An ultrathin sheet of WMoO₆ was studied in DFT-PBEsol (remark: doubtful), where its ionization potential equals 8.21 eV.
InGaScAlO₆ [Cm, monoclinic] (under biaxial strain of +2.4% in the (001) plane) was studied in BLYP, where its theoretical band gap equals 1.93 eV.
Within DFT (r2SCAN), GeSi7 [R3m] is found to have a volume of 20.4 Å³ per atom.
Measurements on SrRuO3 (Pnma) find an ordered moment of 1.4 μB (for Ru, neutron powder diffraction). cubic perovskite SrRuO₃ was studied in PW91, where its density of states within about 0.2 eV of the Fermi level equals 0.553 states/eV per atom, its spin polarisation near the Fermi level equals 3.91 % and its largest spin moment on one atom equals 0.912 μB.